parakeldyshite (Na2ZrSi2O7) (P-1): calculated and measured properties

Formation energy. Calculations give -3.004 eV/atom with r²SCAN. In the lab it is -865.93 kcal/mol, or -3.1292 eV/atom (formation enthalpy, 298 K).

Volume. Calculations give 12.43 Å³/atom with r²SCAN and 12.5 Å³/atom with the RPA on the volume (on PBEsol's orbitals). In the lab it is 12.61 Å³/atom (diffraction).

Density. Calculations give 3.4 g/cm³ with r²SCAN. Experiment gives 3.34 g/cm³ (triclinic, single crystal, X-ray density, X-ray diffraction), 3.39 g/cm³ (parakeldyshite, single crystal) and 3.4 g/cm³ (parakeldyshite, synthetic, calculated from X-ray cell).